{"compound": "3R-silver indium oxide", "method": "GGA-PBEsol", "lattice constant a [Å]": 3.286, "cell length c [Å]": 18.82, "ρ [g/cm³]": 7.213, "⟨d_NN⟩ [Å]": 2.090, "shortest Ag–X distance (X in the first shell) [Å]": 2.059, "maximum distance from Ag to its first-shell neighbors [Å]": 2.059, "experiment": "a = 3.276, c = 18.875 Å (3-layer polytype, powder X-ray diffraction)"}
{"compound": "sylvite (potassium chloride)", "method": "GGA-PBEsol", "lattice constant a [Å]": 6.247, "ρ [g/cm³]": 2.031, "⟨d_NN⟩ [Å]": 3.123, "average distance from K to its 6 nearest neighbors [Å]": 3.123, "experiment": "a = 6.293 Å (fcc, 298 K), density = 1.98 g/cm³ (cubic, 298 K)"}
{"compound": "rhombohedral HfSiC₂", "space_group": "R3m", "system": "under biaxial strain of +1.2% in the (0001) plane", "method": "r2SCAN meta-GGA", "lattice constant a [Å]": 3.339, "cell length c [Å]": 16.57, "ρ [g/cm³]": 7.180, "⟨d_NN⟩ [Å]": 1.972, "shortest Hf–X distance (X in the first shell) [Å]": 2.106, "maximum distance from Hf to its first-shell neighbors [Å]": 2.207}
{"compound": "K2NiF4-type potassium tetrafluorozincate", "method": "GGA-PBEsol", "lattice constant a [Å]": 4.067, "cell length c [Å]": 12.99, "ρ [g/cm³]": 3.393, "⟨d_NN⟩ [Å]": 2.188, "experiment": "a = 4.058, c = 13.109 Å (K2NiF4 type)"}
{"compound": "B2 RuAl", "space_group": "Pm-3m", "method": "GGA-PBEsol", "lattice constant a [Å]": 2.976, "ρ [g/cm³]": 8.068, "⟨d_NN⟩ [Å]": 2.577, "experiment": "a = 2.992 Å (diffraction), density = 7.95 g/cm³ (B2)"}
{"compound": "rocksalt cesium chloride", "method": "GGA-PBEsol", "lattice constant a [Å]": 6.900, "ρ [g/cm³]": 3.404, "⟨d_NN⟩ [Å]": 3.450, "average distance from Cl to its 6 nearest neighbors [Å]": 3.450, "experiment": "a = 7.02 Å (rocksalt), density = 3.23 g/cm³ (halite type, high-temperature phase)"}
{"compound": "rhombohedral germanium telluride", "method": "GGA-PBEsol", "lattice constant a [Å]": 4.163, "cell length c [Å]": 10.45, "ρ [g/cm³]": 6.362, "⟨d_NN⟩ [Å]": 2.836, "experiment": "a = 4.164, c = 10.69 Å (rhombohedral, 298 K, hexagonal axes), density = 6.19 g/cm³ (298 K)"}
{"compound": "chalcopyrite copper indium telluride", "method": "GGA-PBEsol", "lattice constant a [Å]": 6.182, "cell length c [Å]": 12.39, "ρ [g/cm³]": 6.079, "⟨d_NN⟩ [Å]": 2.620, "average distance from In to its 4 nearest neighbors [Å]": 2.817, "experiment": "a = 6.161 Å (chalcopyrite), density = 6.1 g/cm³ (chalcopyrite)"}
{"compound": "CsCl-type CsI", "space_group": "Pm-3m", "method": "r2SCAN meta-GGA", "lattice constant a [Å]": 4.614, "ρ [g/cm³]": 4.393, "⟨d_NN⟩ [Å]": 3.996, "experiment": "a = 4.56 Å (CsCl type (B2), 298 K), density = 4.51 g/cm³ (CsCl type)"}
{"compound": "delafossite copper indium oxide", "space_group": "R-3m", "system": "at a pressure of 9 GPa", "method": "GGA-PBEsol", "lattice constant a [Å]": 3.214, "cell length c [Å]": 17.24, "ρ [g/cm³]": 6.794, "⟨d_NN⟩ [Å]": 1.886, "shortest Cu–X distance (X in the first shell) [Å]": 1.800, "maximum distance from Cu to its first-shell neighbors [Å]": 1.800, "experiment": "CuInO2 (3-layer polytype, R-3m) at ambient pressure: a = 3.29, c = 17.39 Å (powder)"}
{"compound": "CrB-type nickel monoboride", "system": "under biaxial strain of -2.4% in the (100) plane", "method": "GGA-PBEsol", "lattice constant a [Å]": 2.976, "b lattice parameter [Å]": 7.131, "cell length c [Å]": 2.897, "ρ [g/cm³]": 7.509, "⟨d_NN⟩ [Å]": 1.889, "shortest B–X distance (X in the first shell) [Å]": 1.752, "experiment": "NiB (oC8, Cmcm): a = 2.93 Å (on the paper's own axes); unstrained NiB (CrB type, Cmcm): density = 7.13 g/cm³"}
{"compound": "cubic cesium cadmium chloride", "system": "at a pressure of 1.5 GPa", "method": "r2SCAN meta-GGA", "lattice constant a [Å]": 5.194, "ρ [g/cm³]": 4.168, "⟨d_NN⟩ [Å]": 2.812, "shortest Cl–X distance (X in the first shell) [Å]": 2.597, "maximum distance from Cl to its first-shell neighbors [Å]": 2.597, "ΔV/V [%]": -3.711, "experiment": "CsCdCl3 (P63/mmc) at ambient pressure: density = 3.96 g/cm³ (single crystal, measured density); CsCdCl3 (Pm-3m) at ambient pressure: a = 5.2 Å (diffraction)"}
{"compound": "L12 Pd₃Pb", "method": "GGA-PBEsol", "lattice constant a [Å]": 4.036, "ρ [g/cm³]": 13.30, "⟨d_NN⟩ [Å]": 2.854, "experiment": "a = 4.02 Å (synthetic), density = 13.32 g/cm³ (synthetic)"}
{"compound": "rocksalt yttrium antimonide", "space_group": "Fm-3m", "method": "GGA-PBEsol", "lattice constant a [Å]": 6.119, "ρ [g/cm³]": 6.106, "⟨d_NN⟩ [Å]": 3.060, "average distance from Sb to its 6 nearest neighbors [Å]": 3.060, "experiment": "a = 6.165 Å (diffraction), density = 5.97 g/cm³ (298 K)"}
{"compound": "zincblende cadmium selenide", "space_group": "F-43m", "system": "under biaxial strain of +2.4% in the (111) plane", "method": "GGA-PBEsol", "lattice constant a [Å]": 6.145, "ρ [g/cm³]": 5.485, "⟨d_NN⟩ [Å]": 2.645, "shortest Cd–X distance (X in the first shell) [Å]": 2.645, "maximum distance from Cd to its first-shell neighbors [Å]": 2.667, "lattice strain perpendicular to the (111) planes [%]": -2.137, "experiment": "unstrained CdSe (zincblende, F-43m): density = 5.74 g/cm³ (300 K); unstrained CdSe (β (cubic), F-43m): a = 6.05 Å"}
{"compound": "orthorhombic Al₂Cu", "space_group": "Immm", "method": "r2SCAN meta-GGA", "lattice constant a [Å]": 2.765, "b lattice parameter [Å]": 3.746, "cell length c [Å]": 8.238, "ρ [g/cm³]": 4.574, "⟨d_NN⟩ [Å]": 2.672, "experiment": "Al2Cu (θ, I4/mcm): density = 4.36 g/cm³"}
{"compound": "hexagonal molybdenum phosphide", "space_group": "P-6m2", "system": "at a pressure of 16 GPa", "method": "GGA-PBEsol", "lattice constant a [Å]": 3.131, "cell length c [Å]": 3.134, "ρ [g/cm³]": 7.921, "⟨d_NN⟩ [Å]": 2.392, "shortest Mo–X distance (X in the first shell) [Å]": 2.392, "maximum distance from Mo to its first-shell neighbors [Å]": 2.392, "experiment": "MoP (P-6m2) at ambient pressure: density = 7.271 g/cm³ (X-ray); MoP (WC-type hexagonal, P-6m2) at ambient pressure: a = 3.226 Å (single crystal, 300 K, single-crystal X-ray diffraction)"}
{"compound": "hexagonal VTaC₂", "space_group": "P-6m2", "method": "GGA-PBEsol", "lattice constant a [Å]": 3.579, "cell length c [Å]": 4.231, "ρ [g/cm³]": 9.055, "⟨d_NN⟩ [Å]": 2.066}
{"compound": "β-tin", "system": "at a pressure of 2 GPa", "method": "GGA-PBEsol", "lattice constant a [Å]": 5.757, "cell length c [Å]": 3.138, "ρ [g/cm³]": 7.580, "⟨d_NN⟩ [Å]": 2.984, "shortest Sn–X distance (X in the first shell) [Å]": 2.984, "maximum distance from Sn to its first-shell neighbors [Å]": 3.138, "experiment": "Sn (white tin (β, body-centred tetragonal), I41/amd) at ambient pressure: density = 7.3 g/cm³; Sn (βSn, I41/amd) at ambient pressure: a = 5.831, c = 3.182 Å (in Ni-P-Sn multiphase sample, may dissolve Ni, XRD)"}
{"compound": "tetragonal ordered Mg₀.₅Zn₀.₅O", "space_group": "P4/mmm", "method": "GGA-PBEsol", "lattice constant a [Å]": 3.002, "cell length c [Å]": 4.237, "ρ [g/cm³]": 5.292, "⟨d_NN⟩ [Å]": 2.118, "shortest Mg–X distance (X in the first shell) [Å]": 2.118, "maximum distance from Mg to its first-shell neighbors [Å]": 2.123}
{"compound": "metacinnabar (mercury sulfide)", "system": "at a pressure of 3 GPa", "method": "GGA-PBEsol", "lattice constant a [Å]": 5.802, "ρ [g/cm³]": 7.910, "⟨d_NN⟩ [Å]": 2.513, "shortest Hg–X distance (X in the first shell) [Å]": 2.513, "maximum distance from Hg to its first-shell neighbors [Å]": 2.513, "ΔV/V [%]": -4.335, "experiment": "HgS (cubic, black, F-43m) at ambient pressure: density = 7.73 g/cm³ (293 K); HgS (sphalerite, F-43m) at ambient pressure: a = 5.852 Å (298 K)"}
{"compound": "TiTaCN", "space_group": "P4/mmm", "method": "GGA-PBEsol", "lattice constant a [Å]": 3.063, "cell length c [Å]": 4.334, "ρ [g/cm³]": 10.40, "⟨d_NN⟩ [Å]": 2.166}
{"compound": "face-centered cubic gold", "method": "GGA-PBEsol", "lattice constant a [Å]": 4.083, "ρ [g/cm³]": 19.22, "⟨d_NN⟩ [Å]": 2.887, "experiment": "a = 4.08 Å (fcc), density = 19.3 g/cm³ (native gold)"}
{"compound": "cubic cesium hexachloroplumbate(IV)", "space_group": "Fm-3m", "method": "GGA-PBEsol", "lattice constant a [Å]": 10.42, "ρ [g/cm³]": 4.027, "⟨d_NN⟩ [Å]": 2.793, "shortest Cs–X distance (X in the first shell) [Å]": 3.684, "maximum distance from Cs to its first-shell neighbors [Å]": 3.684, "experiment": "a = 10.44 Å (K2PtCl6 type (J1_1))"}